PBE0-D3(BJ) gives the gas-phase reaction BHI2 → BI2 + H a B-H distance to the leaving ligand in the reactant of 1.185 Å, a total Wiberg-Mayer bond order to the leaving ligand of 0.96, a relaxed force constant of the bond that breaks of 395 N/m, a Bader charge on the leaving ligand in the reactant of -0.60 e and an electronic dissociation energy to unrelaxed fragments of 428 kJ/mol. DFT (r2SCAN) predicts that polar orthorhombic ZrO₂ (space group Pca2_1) with 12.5% of the cations replaced by Gd and 12.5% by Ta (zero stress, single Zr₂₄Gd₄Ta₄O₆₄ SQS, homogeneous polarization switching via the tetragonal phase) (remark: the same calculation in r2SCAN+rVV10 missed its lab check; real films switch at far lower fields) has an intrinsic coercive field from the path's steepest slope (forward) of 5.7 MV/cm and an intrinsic coercive field from the path's steepest slope (backward) of 7.5 MV/cm. ωB97M-V//r2SCAN+rVV10 gives the reaction AlCl3(NH3)2* + 3 H* (on O) → Al vacancy holding 3 H + AlCl3(NH3)2(g) at a top Al atom (originally bonded to 3 O) on pristine amorphous Al₂O₃ surface (cell area 1.11 nm²) (remark: not checked against measurements; one patch of a glass that a learned potential made) a desorption energy of the etch product of 2.55 eV. harmonic transition-state theory on RPBE//rev-vdW-DF2 gives the reaction NCH2CH2N* → NCH2CHN* + H* on Al/Ni-terminated NiAl(110) a log10 of the forward rate constant in s⁻¹ (200 °C) of 3.4, a log10 of the forward rate constant in s⁻¹ (300 °C) of 5.1, a log10 of the forward rate constant in s⁻¹ (400 °C) of 6.3 and a log10 of the backward rate constant in s⁻¹ (300 °C, per site at unit coverages) of 8.0. HSE06 + Boltzmann transport with a constant mean free path predicts that Hf4NiP (P4/mcc) (r2SCAN structure) (remark: the same calculation in r2SCAN missed its lab check) has an apparent carrier density from the size of the mean Hall coefficient at 295 K of 1.42 ×10²² cm⁻³ and a Hall mobility at 295 K per nm of mean free path of 2.29 cm²/(V s). CCSD(T)//PBE0-D3(BJ) predicts that the gas-phase reaction Al(dmap)I2 → Al(CH3NCH2CH(CH3)O)I2 + CH3 (dmap: 1-dimethylamino-2-propoxide) (remark: not checked against measurements) has a reaction enthalpy at 298 K of 332.3 kJ/mol. optB88-vdW//rev-vdW-DF2 gives Al(CH₃)* on Al/Co-terminated CoAl(110) (A = 0.91 nm²) (remark: not checked against measurements; the program warned about an electronic state) a mean formation energy per adsorbate (5.5 per nm², against Al(s), CH4(g) and H2(g)) of -1.08 eV. DFT (PBEsol) predicts that Ag (Fm3̄m, #225) has a lattice constant a of 4.055 Å. Measurements on Ag (Fm-3m) find a = 4.08 Å (photographic X-ray diffraction). a collision-limit estimate on PBE0-D3(BJ) with Lindemann falloff gives the gas-phase reaction SiH2F2 → SiHF2 + H (remark: not checked against measurements) a log10 of an upper bound on the rate constant in s⁻¹ (300 °C, in 100 Pa of N2) of -20.2. PBEsol on r2SCAN geometries gives an extra Na atom in amorphous ZrO2 (charge +1, Fermi level at mid-gap, mean over cells' lowest sites) (remark: not checked against measurements; a learned potential made the glass) a solution energy (against bulk Na) of -2.14 eV and a solution energy (against a free Na atom) of -3.29 eV. transition-state theory on HSE06-D3(BJ)//r2SCAN+rVV10 predicts that the etch step (*O)3SiF + H2(g) → (*O)2SiHF + *OH (H2 breaking the Si-O back bond) on noncrystalline SiO₂ surface with 4.1 OH per 100 Å² (at the Si atom initially bonded to one F (1.58 Å) and three O (1.60, 1.61, 1.63 Å), 1.63 Å bond cleaved, 1.45 nm² surface cell) (remark: r2SCAN+rVV10 missed its lab check on barriers; one patch of a glass that a learned potential made; one site of one small amorphous model; the reference surface relaxed to a lower form; the surface is metastable, as it has a lower form) has a log10 of the rate of crossing the barrier in s⁻¹ (from the gas at 1 Torr, per free site, 25 °C) of -36.5, a log10 of the rate of crossing the barrier in s⁻¹ (from the gas at 1 Torr, per free site, 250 °C) of -19.2 and a log10 of the rate of crossing the barrier in s⁻¹ (from the gas at 1 Torr, per free site, 600 °C) of -10.0. HSE06 on r2SCAN geometries gives an O atom (bonded to 2 In and 2 Zn; 3.58 Å from the defect) at an O vacancy holding one H (charge +1; as H on metal; the missing O was bonded to 2 In and 2 Zn; nearest metals Zn at 1.9 Å, In at 2.0 Å, In at 2.2 Å, Zn at 2.4 Å and Zn at 3.0 Å) in amorphous oxide with a metal composition of In:Ga:Zn = 5:1:6 (remark: such values missed their lab check; a learned potential made the glass) a quadrupole coupling C_Q of ¹⁷O of 2.36 MHz. HSE06 on r2SCAN geometries gives an O atom (bonded to 1 In and 2 Ga at 1.81 to 2.13 Å) (the higher in coupling of 2 such) in amorphous indium-gallium oxide (1:2 In:Ga) (quenched sample no. 1, free of defects) (remark: such values missed their lab check; a learned potential made the glass) a quadrupole coupling C_Q of ¹⁷O of 4.83 MHz. ωB97X-D3(BJ) predicts that gaseous AuBr (name: gold monobromide) has a Au-Br distance of 2.351 Å. LC-ωPBE-D3(BJ)/SMD//B3LYP-D4 gives the aqueous-phase oxidation of Ga(OH)₂(H₂O)-AsH₂ (a model cluster for GaAs) with H₂O₂ at the Ga-As bond (2 additional explicit water molecules, 1 M etchant, stepwise oxidation) (remark: this method missed its lab check; B3LYP-D4 and ωB97M-V disagree, so the saddle may be misplaced; the metal has fewer neighbors than in many solids, so may react far more easily than its film; the metal may hold too few waters; ωB97M-V's barriers on metals are below measured ones) a Gibbs energy barrier at 25 °C (largest rise from the reactants or any minimum reached first) of 125.4 kJ/mol and a log10 of the Eyring rate per bond in s⁻¹ (25 °C, 1 mol/L of etchant) of -9.2. r2SCAN+rVV10 predicts that beryllium-doped tetragonal Hf₀.₅Zr₀.₅O₂ (space group P42/nmc) with Be on 9.38% of its cation sites and compensating vacancies on 4.69% of its O sites (stress-free, Zr₁₅Hf₁₄Be₃O₆₁ SQS supercell, one configuration) has an effective coordination number of O of 3.0 and a mean bond length of O of 2.062 Å. ωB97M-V//ωB97X-D3(BJ) predicts that gaseous NiBr(NH2) (name: amidobromonickel) has a Ni 3d share of the extra electron's orbital in the relaxed anion of 83 %, a Ni 4s share of the extra electron's orbital in the relaxed anion of 15 % and a root-mean-square radius of the extra electron's orbital in the relaxed anion of 1.0 Å. r2SCAN+rVV10 predicts that the reaction HfCl4 → HfCl3* + Cl* at a full inhibitor layer of (dimethylamino)trimethylsilane (bound by SiMe3(NMe2) → SiC5H14N* + ½ H2; 2.0 per nm²) on bare W(110) (1.48 nm² cell) (remark: not checked against measurements; the inhibitors move aside, over an unknown barrier) has a reaction energy (from the separated reactants to the adsorbed products) of -1.70 eV. r2SCAN on r2SCAN+rVV10 geometries gives a surface Mo atom (bonded to 10 Mo, and to Br of the adsorbate; level with the adsorbate-free surface's top heavy atom; one of 2 alike) beside intact adsorbed HBr on clean (110) surface of molybdenum (0.89 nm⁻² coverage) (remark: at best metastable, as a reacted form is lower) a Bader charge of Mo (ground state) of 0.04 e and a Bader charge of Mo (with the core hole, counting its charge) of -0.39 e. harmonic transition-state theory on rev-vdW-DF2 gives the reaction Ru(tmm)(CO)3* → Ru(CH2C(CH)CH2)(CO)3* + H* on Ru(10-15) (tmm: trimethylenemethane) (remark: this method missed its lab check on barriers; it probably has a faster way to split) a log10 of the forward rate constant in s⁻¹ (200 °C) of 7.5, a log10 of the forward rate constant in s⁻¹ (300 °C) of 8.6, a log10 of the forward rate constant in s⁻¹ (400 °C) of 9.3, a log10 of the backward rate constant in s⁻¹ (300 °C, per site at unit coverages) of 1.3 and a log10 of the reaction probability per collision from the gas (300 °C) of 0.0. transition-state theory on PBE0-D3(BJ) gives the gas-phase reaction SiMe3(nBu) → SiHMe3 + C4H8 (C4H8: 1-butene) (remark: not checked against measurements) a log10 of the high-pressure rate constant in s⁻¹ (200 °C) of -25.5, a log10 of the high-pressure rate constant in s⁻¹ (300 °C) of -18.7 and a log10 of the high-pressure rate constant in s⁻¹ (400 °C) of -13.9. RPBE predicts that the clean RuO₂(110) surface with an adsorbed Co_5 cluster (most stable cluster geometry obtained, surface reaction not included) (remark: the same calculation in r2SCAN+rVV10 missed its lab check; rests on an intact structure that is metastable against reacting with the surface; the slab's magnetism may be an artefact) has an energy to split into adsorbed clusters of 3 and 2 atoms of 1.51 eV. binary-encounter-Bethe (BEB) theory on Hartree-Fock orbitals with an ωB97M-V threshold gives gaseous SnCl2Br2 (name: dibromodichlorotin) (remark: not checked against measurements) an electron-impact ionization rate coefficient (Maxwellian electrons, kT = 2 eV) of 2.6e-16 m³/s, an electron-impact ionization rate coefficient (Maxwellian electrons, kT = 3 eV) of 2.8e-15 m³/s, an electron-impact ionization rate coefficient (Maxwellian electrons, kT = 5 eV) of 2.1e-14 m³/s and an electron-impact ionization rate coefficient (Maxwellian electrons, kT = 10 eV) of 1.2e-13 m³/s. r2SCAN+rVV10 gives an isolated slab with 2 metal-atom layers built from bulk ferroelectric Pca21 HfO₂ in the (100) orientation (unpassivated film, lattice optimized in the film plane, pre-relaxation areas, c is the polar axis) (remark: not checked against measurements; the film left that phase as it relaxed, and what it became depends on the search) an effective coordination number in cation layer 1 (counted from the surface, mean of both faces) of 4.9. transition-state theory on rev-vdW-DF2//r2SCAN+rVV10 predicts that the reaction Si-H* + CoCp2 → Si-Co(C5H5)* + CpH (ligand exchange on a hydrogen-ended surface) on Si(100)-(2×1):H, one H per surface dimer atom (surface supercell of 1.18 nm²) (remark: not checked against measurements; a spin crossing wasn't calculated; the products lie above the transition state) has a log10 of the rate constant of crossing the barrier in s⁻¹ (from the adsorbed state, 100 °C) of -5.5, a log10 of the rate constant of crossing the barrier in s⁻¹ (from the adsorbed state, 200 °C) of -1.5, a log10 of the rate constant of crossing the barrier in s⁻¹ (from the adsorbed state, 300 °C) of 1.0 and a log10 of the rate constant of crossing the barrier in s⁻¹ (from the adsorbed state, 400 °C) of 2.8. rev-vdW-DF2 predicts that dicobalt hexacarbonyl tert-butylacetylene adsorbed on bare Co(0001) (intact molecule, surface coverage 0.68 nm^-2) has a shortest bond from adsorbate Co to surface Co of 2.41 Å. DFT (PBEsol) gives hydrogen atoms randomly occupying nitrogen lattice sites in HfN (Fm3̄m, #225) (c = 2.9/100 per lattice site, or 6% relative to N sites only) a typical distance from H to the nearest H of 4.74 Å, a typical distance from H to the nearest N of 3.17 Å, a typical distance from H to the nearest Hf of 2.24 Å, a typical distance from N to the nearest N of 3.15 Å, a typical distance from N to the nearest Hf of 2.23 Å and a typical distance from Hf to the nearest Hf of 3.15 Å. r2SCAN+rVV10 gives the band of the rock of CH3 bonded to N (mixed with the rock of CH3 bonded to C; the 3rd highest in wavenumber of 3 such; 3 modes per cell) at the reacting site after the step Hf(NEtMe)4 → Hf(NEtMe)3* + NEtMe* on bare (0001) surface of β-Si₃N₄ (simulation cell of 1.5 nm²) (remark: such values missed their lab check in r2SCAN+rVV10; the product may have lower forms) a harmonic wavenumber (intensity-weighted mean) of 1075 cm-1 and a harmonic wavenumber with D in place of H of 867 cm-1. r2SCAN ΔSCF on HSE06 geometries gives an O atom (bonded to 3 Al at 1.77 to 1.97 Å; 2.8 Å from the defect's centre; 2.6 Å into the amorphous Al2O3 from the interface) at an O vacancy (charge 0; 4.2 Å into the amorphous Al2O3 from the interface) in a stack of amorphous Al2O3 on amorphous In3GaZn2O8 (remark: atoms' shifts narrowly missed their lab check; one small model of the interface) a core-level O 1s binding-energy shift (relative to the same atom without the defect) of 1.22 eV. DFT (r2SCAN) gives the hydrogen-sulfur pair (Hᵢ–S(O)) in beta-Ga₂O₃ (charge +1, at a 3-fold site of O, C1 symmetry, local vibrational mode: the highest of 2, mainly a stretch of O-H) (remark: the structure may be metastable in r2SCAN; rough, as the stretch pulls hard on its neighbours) an isotope shift of the harmonic wavenumber (D in place of the defect's H) of -941.6 cm-1, a harmonic H/D wavenumber ratio (D in place of the defect's H) of 1.375 and an isotope shift of the harmonic wavenumber (¹⁸O in place of ¹⁶O at an O 0.98 Å from the defect's H) of -10.8 cm-1. r2SCAN + a Boltzmann size-effect model gives C40 TaSi2 (P6222) ((10-10) top surface, current along [-12-10], single crystal with fully diffuse surfaces) (remark: not checked against measurements; its bulk resistivity comes from a calculation that missed its lab check) a square-wire resistivity at 295 K (5 nm wide) of 64.7 μΩ cm, a square-wire resistivity at 295 K (10 nm wide) of 51.5 μΩ cm and a square-wire resistivity at 295 K (20 nm wide) of 44.4 μΩ cm. HISS predicts that an interstitial O₂ molecule in amorphous In-Ga-Zn oxide (In:Ga:Zn = 4:1:1) (vs. gas-phase O₂, Fermi level set to the CB edge, site by a void, relaxed structure for q = 0: triplet O₂, zero metal coordination on each O) (remark: a learned potential made the glass; not checked against measurements, and a related check on crystals missed; without dispersion; one site in one model) has a formation energy (charge 0) of 1.02 eV, a formation energy (charge -1) of 0.13 eV and a formation energy (charge -2) of -0.92 eV.